- Ba₃HfZr₂O₉ (No. 35), on the lattice of Ba3HfTi2O9: GGA-PBE calculated E_g^dir 3.552 eV
- OsTeSe (No. 31): GW (G₀W₀@PBE) calculated E_g^dir 0.953 eV
- ordered W₀.₅Mo₀.₅Se₂ (No. 164), -1.5% biaxial strain in the (0001) plane: HSE06@PBE calculated E_g^dir 2.094 eV; vs lab value: unstrained W0.5Mo0.5Se2 (alloy, P63/mmc): smallest direct gap = 1.6 eV (80 K, reflectance)
- NaMgAs (No. 129), -0.5% uniaxial strain along [100]: HSE calculated E_g^dir 1.782 eV
- Cd₅ZnS₆ (No. 146): PBE+D3(BJ) calculated E_g^dir 1.301 eV
- InSn2NbO6 (P4/mmm): HSE06@PBE calculated E_g^dir 2.715 eV
- AuInCl₄ (No. 12), at 2 GPa: GW (G₀W₀@PBE) calculated E_g^dir 2.547 eV
- WMoSe₃Te (No. 156), -3.6% biaxial strain in the (0001) plane, other dimensions held: PBE+D3(BJ) calculated E_g^dir 0.987 eV
- Mg₃Zn₄O₇ (No. 160), R3m order with 14% unlike pairs: GGA-PBE calculated E_g^dir 1.122 eV
- SiGeP2O (P21), +1% biaxial strain in the (010) plane: BLYP calculated E_g^dir 1.603 eV
- HfZr2TiO8 (Pm), +1.2% uniaxial strain along [100]: GGA-PBE calculated E_g^dir 3.361 eV
- rocksalt lead(II) selenide: GW (G₀W₀@PBE) calculated E_g^dir 0.606 eV; vs lab value: smallest direct gap = 0.29 eV (rocksalt, 300 K, direct)
- tetragonal BaTiO3 (P4mm), +1% uniaxial strain along [100]: GW (G₀W₀@PBE) calculated E_g^dir 3.639 eV; vs lab value: unstrained BaTiO3 (tetragonal, P4mm): smallest direct gap = 3.05 eV (single crystal, 298 K, from k^2 extrapolation, optical absorption edge)
- Cu₂GaAlO₄ (No. 164): PBEsol+U calculated E_g^dir 2.610 eV
- In₃P₂As (No. 44): r2SCAN+D3(BJ) calculated E_g^dir 0.874 eV
- ordered PbSe₀.₂Te₀.₈ (No. 139): HSE calculated E_g^dir 0.943 eV
- fergusonite YNbO4 (C2/c): GGA-PBE calculated E_g^dir 3.777 eV; vs lab value: band gap = 4.56 eV (monoclinic fergusonite, powder, 300 K, diffuse reflectance)
- ScLuAl₂O₆ (No. 164), at 5 GPa: GGA-PBEsol calculated E_g^dir 4.395 eV
- wurtzite zinc(II) selenide, started as wurtzite: GW (G₀W₀@PBE) calculated E_g^dir 2.168 eV; vs lab value: band gap = 2.8 eV (wurtzite)
- rocksalt lead sulphide, +2.4% uniaxial strain along [001]: GW (G₀W₀@PBEsol) calculated E_g^dir 0.802 eV; vs lab value: unstrained PbS (rocksalt, Fm-3m): smallest direct gap = 0.41 eV (300 K)
- Cd₄SnGeSi₂N₈ (No. 1): HSE06@PBE calculated E_g^dir 2.261 eV
- HfGeSi₂O₈ (No. 6), +3% biaxial strain in the (010) plane: PBE0@PBE calculated E_g^dir 4.402 eV
- wurtzite zinc telluride (No. 186): HSE03 calculated E_g^dir 2.095 eV; vs lab value: ZnTe (P63mc): band gap = 2.3 eV (nanostructure, micro-photoluminescence of single nanowires at room temperature)
- ScGe₂TaO₆ (No. 225): HSE calculated E_g^dir 2.788 eV